Calculated properties

We ran PBEsol on InAlBP₃ (Pmn2₁) and found that its directionally averaged hole effective mass (harmonic mean) is 0.286 m₀, its Voigt–Reuss–Hill shear modulus is 52.66 GPa, its modulus of elasticity (Hill average) is 132.5 GPa, its polycrystalline Poisson's ratio ν (Hill average) is 0.258 and its empirical-model Hv is 7.951 GPa.
We ran r2SCAN on HfAuAg (I4mm) and found that its lattice parameter a is 3.537 Å, its cell parameter along the c axis is 8.793 Å, its D_calc is 14.60 g/cc and its mean nearest-neighbour distance is 2.878 Å.
When TiAlB₄ (P6/mmm) (2 + 2 superlattice) is calculated with r2SCAN, the mean atomic volume is 8.5 Å^3/atom.
We ran BEEF-vdW on Al2S2Se (Imm2) and found that its conduction-band effective mass is 0.43 m₀.
When CaZnIn (C2/m) is calculated with N12, the computed energy gap is 0.00 eV.
When MgCdHg2S4 (I-42m) is calculated with PBEsol, the enthalpy of formation is -0.61 eV atom⁻¹.
When cinnabar-type CdTe (+1% uniaxial strain along [1-100]) is calculated with PET-MAD-S 1.6+D3(BJ) (machine-learned potential), the mean atomic volume is 30.8 Å^3/atom. Measurements on unstrained CdTe (F-43m) find a volume of 34.01 Å³/atom (diffraction).
We ran PBEsol+DMFT on LaRuCoB₂ (I4̄m2) and found that its highest long-lived on-site d-electron moment in the paramagnetic (PM) phase is 0.074 μB, its max. d-shell μ_inst is 1.483 μB and its mass enhancement factor is 1.143.
When ordered Ga₀.₂₅Al₀.₇₅P₀.₇₅Sb₀.₂₅ (Amm2) is calculated with HSE06, the computed energy gap is 0.90 eV.
When CsRb₂InBr₄ (P2/m) is calculated with LDA, the enthalpy of formation is -1.93 eV atom⁻¹.
We ran HSE06 on LiO (C2/m) (at 1.5 GPa) and found that its computed Eg^dir is 5.203 eV. Experimentally, LiO (P63/mmc) at ambient pressure has an optical gap of 3.0 eV (powder, 295 K, UV/Vis diffuse reflectance).
When KLiCdS₂ (P3m1) is calculated with PBEsol, the conduction-band effective mass is 0.22 m₀.
We ran r2SCAN+D3(BJ)-ATM on RbCdInBr₆ (P312) (remark: without LO-TO splitting) and found that its top zone-centre optical mode is 188 1/cm.
When NbNiSn (F4̄3m) (at 1.5 GPa) is calculated with r2SCAN, the lowest ω_opt(Γ) (< 0 if imaginary) is 196.1 1/cm.
We ran PBEsol on Rb2CuBi (Cmcm) and found that its mean atomic volume is 36.7 Å^3/atom.
We ran HSE06 on CoRhF₆ (R3̄) and found that its largest local magnetic moment (spin contribution) is 2.752 μB.
We ran r2SCAN+SOC on PtRh₂Zn (Cmmm) and found that its enthalpy of formation is -0.22 eV atom⁻¹.
We ran r2SCAN+SOC on ordered HgSn₀.₅Ge₀.₅P₂ (I4̄) and found that its enthalpy of formation is -0.03 eV atom⁻¹.
When Al3InN4 (P-43m) is calculated with RPA@r2SCAN, the mixing energy relative to AlN and InN in the F4̄3m structure is 57.35 meV/atom.
We ran HSE06 on Zr3C2 (P-3m1) and found that its enthalpy of formation is -0.87 eV atom⁻¹.
We ran mBEEF on Hf2Zr2O (P-3m1) and found that its enthalpy of formation is -1.03 eV atom⁻¹.
When Au₂SnCuIn₂ (C2) is calculated with LDA (remark: doubtful: it includes the strain energy of another functional's geometry), the enthalpy of formation is -0.04 eV atom⁻¹.
When Y₂S₂Te (P3̄m1) is calculated with HSE06, the conduction-band effective mass is 0.58 m₀.
When ZrPtAg₂ (Cmcm) is calculated with MACE-MPA-0 (machine-learned potential), the enthalpy of formation is -0.40 eV atom⁻¹.